At the r2SCAN level, orthorhombic silicon diarsenide shows an E_form of -0.11 eV per atom. Experimentally, it has a formation enthalpy of -11.1 kJ/mol (298 K, direct synthesis drop calorimetry).

At the r2SCAN level, a (10-1) slab of C6TaTi5 (C2/m) shows a surface formation energy of 1.72 J/m².

At the a photodiode's simulation (drift-diffusion, with G0W0's gap and AMSET on r2SCAN's bands) level, BeCs2I4 (P2_1/m) (wavelength: 170, thickness: 100, diameter: 30, bias: 2, gap: G0W0, bands: semilocal) shows a photodetector bandwidth of 8.82 GHz, a QE at 170 nm of 100 %, an efficiency-bandwidth product of 8.79 GHz and a saturation photocurrent density of 17809.5 A/cm².

According to HSE06, BeO4Zn3 (Pmn2_1) has a calculated smallest direct band-gap energy E_g,dir of 3.50 eV.

At the r2SCAN+rVV10 level, Th2CAs (R-3m) shows an average volume per atom of 22.9 Å³ per atom.

At the r2SCAN level, B6In5LaO18 (P-3) shows a shear modulus of 65 GPa and an elastic modulus (E) of 173 GPa.

At the r2SCAN level, a (010) slab of Ni3Sb (Pmmn) (slab: large) shows an energy of fluorine adsorption with the regularized-restored SCAN (r²SCAN) functional of -0.33 eV.

According to HSE06, MgSi62Tc (R3m) has a calculated band-gap energy of 0.65 eV.

According to r2SCAN+rVV10, Rb2Se3V (C2/m) has a density ρ of 3.85 g/cc, an energy relative to competing phases of 12 meV/atom and an energy of cohesion of 3.69 eV per atom.

At the HSEsol level, CdH4K2 (Pnma) shows an E_form of -0.21 eV per atom.

At the r2SCAN+rVV10 level, Ga2GeTe (I-42d) shows a compression modulus of 56 GPa.

According to r2SCAN+rVV10, Ba7Bi3CsSe3 (R3) has an E_form of -1.59 eV per atom.

According to r2SCAN+rVV10, a (001) slab of Ag2BaGeS4 (I-42m) has an ionization potential (IP) of 5.23 eV.

At the r2SCAN level, LiInO2 (lithium indium oxide) (Pmm2) shows an average volume per atom of 10.9 Å³ per atom.

According to r2SCAN+rVV10, AlO5PbV (P3_1) has a shear modulus of 17 GPa and an elastic modulus (E) of 47 GPa.

According to r2SCAN, scheelite-type yttrium arsenate has an E_form of -2.60 eV per atom.

At the r2SCAN level, ReSi12W5 (Cmme) shows an E_form of -0.30 eV per atom.

According to RPBE, a (001) slab of NiTe4Zr2 (Pm) (slab: large) has an adsorption energy of atomic hydrogen at the GGA-RPBE level of 0.75 eV, a ΔE_ads(CO) at the RPBE level of -0.71 eV and a relative adsorption energy E_ad(H) − E_ad(CO) at the RPBE level of 1.46 eV.

At the HSE06 level, Sn3(BO3)4 (R-3) shows a calculated smallest direct band-gap energy E_g,dir of 3.64 eV and a calculated E_gap with SO coupling of 3.23 eV.

At the r2SCAN level, a (31-1) slab of Ge2Zr5 (C2/c) shows a surface formation energy of 1.81 J/m².

According to r2SCAN, the (100) surface of FeSi-type OsSi (P213) (remark: on (100), nearest to Os) has a r2SCAN dissociative adsorption energy of CH4 (adjacent fragments) of -0.24 eV.

At the r2SCAN+rVV10 level, Br4Cs2Mg (I4/mmm) shows a magnetization M of 0.00 Bohr magnetons per atom.

At the r2SCAN level, YScOSe2 (Pnma) shows a calculated band-gap energy of 1.58 eV.

At the r2SCAN level, AlFeHf (Cmcm) shows a largest atom-resolved magnetic moment of 2.40 Bohr magnetons, a magnetization of 0.36 T, a modulus of the electron spin polarization P(E_F) of 5 % and a magnetic energy difference ΔE = E_other − E_FM (lowest-energy other order) of 6 meV per magnetic atom.

According to r2SCAN+rVV10, a (101) slab of AgBCuGaS4 (P222_1) has a surface formation energy of 0.50 J/m².

According to HSE06, NdAc3Fe2Ga2O12 (R32) has an E_form of -2.73 eV per atom.

According to r2SCAN+rVV10, GeHf2InTe2 (P6_3/mmc) has an E_form of -0.70 eV per atom.

According to PBEsol, KZr3O2N2 (P63mc) has an E_form of -2.23 eV per atom.

At the r2SCAN level, a (001) slab of CGe2PaV2 (P4/mmm) shows a surface formation energy of 1.44 J/m².

At the HSE06 level, AsO6Pr3 (Cmc2_1) (remark: 4f levels left out) shows a calculated band-gap energy of 4.20 eV.

According to r2SCAN, Cs2Ge2Pd9Si2 (P-62m) has an average volume per atom of 21.4 Å³ per atom.

According to r2SCANh, Cu12S12Si5Te12TiZn6 (C2) has a calculated E_gap with SO coupling of 1.41 eV, a density ρ of 5.11 g/cc and an energy relative to competing phases of 62 meV/atom.